First-principles data

r2SCAN+rVV10 run on V3RhH (Amm2) finished: maximum on-site magnetic moment = 0.64 μB, μ0M = 0.22 T, magnitude of the spin polarization at the Fermi level = 66 %
r2SCAN+rVV10 run on tetragonal Co2PSiSr (I4mm, No. 107) (remark: the magnetic order is undecided) finished: maximum on-site magnetic moment = 0.55 μB, μ0M = 0.00 T, magnitude of the spin polarization at the Fermi level = 0.0 %, energy by which FM order is favored over the best competing order = -1.5 meV per magnetic atom
DFT (r2SCAN) run on hexagonal LuTe (P-6m2, No. 187) finished: maximum on-site magnetic moment = 0.28 μB, μ0M = 0.17 T, magnitude of the spin polarization at the Fermi level = 32 %, energy by which FM order is favored over the best competing order = 13.6 meV per magnetic atom
DFT (r2SCAN) run on Ru2FeSn (Fm-3m) finished: maximum on-site magnetic moment = 3.35 μB, μ0M = 0.86 T, magnitude of the spin polarization at the Fermi level = 8 %, energy by which FM order is favored over the best competing order = 45 meV per magnetic atom; vs expt.: ordered moment = 3.16 μB (for Fe, at 15 K, by neutron diffraction, on a powder), saturation moment per atom = 0.825 μB (Heusler, 77 K, in a field of 7 kOe)
DFT (r2SCAN) run on tetragonal RuTaV (I4mm, No. 107) (remark: the magnetic order is undecided) finished: maximum on-site magnetic moment = 0.44 μB, μ0M = 0.00 T, magnitude of the spin polarization at the Fermi level = 0.0 %, energy by which FM order is favored over the best competing order = -4 meV per magnetic atom
r2SCAN+rVV10 run on hexagonal Fe3Te3Tl (P6_3/m, No. 176) finished: maximum on-site magnetic moment = 2.25 μB, μ0M = 0.41 T
DFT-PBE run on L21 CrFe2Si finished: maximum on-site magnetic moment = 1.73 μB, μ0M = 0.00 T, magnitude of the spin polarization at the Fermi level = 0.0 %, energy by which FM order is favored over the best competing order = -24 meV per magnetic atom; vs expt.: saturation moment per atom = 0.525 μB (polycrystal, 5 K, SQUID magnetometry)
DFT (r2SCAN) run on cubic InNbTi2 (Fm-3m, No. 225) finished: maximum on-site magnetic moment = 0.62 μB, magnitude of the spin polarization at the Fermi level = 0.0 %
r2SCAN+U run on monoclinic CrLi2O3 (C2/c, No. 15) finished: maximum on-site magnetic moment = 1.57 μB, μ0M = 0.00 T, energy by which FM order is favored over the best competing order = -2 meV per magnetic atom
r2SCAN+rVV10 run on β-CrHO2 (Pmn2_1, No. 31) finished: maximum on-site magnetic moment = 2.37 μB, μ0M = 0.00 T, energy by which FM order is favored over the best competing order = -16 meV per magnetic atom
DFT (r2SCAN) run on tetragonal Al4Co2Li (P4/mmm, No. 123) finished: maximum on-site magnetic moment = 0.78 μB, μ0M = 0.00 T, magnitude of the spin polarization at the Fermi level = 0.0 %, energy by which FM order is favored over the best competing order = -20.3 meV per magnetic atom
DFT (r2SCAN) run on trigonal Ba2LaNi (P-3m1, No. 164) finished: maximum on-site magnetic moment = 0.19 μB, μ0M = 0.01 T, magnitude of the spin polarization at the Fermi level = 5 %, energy by which FM order is favored over the best competing order = 81.9 meV per magnetic atom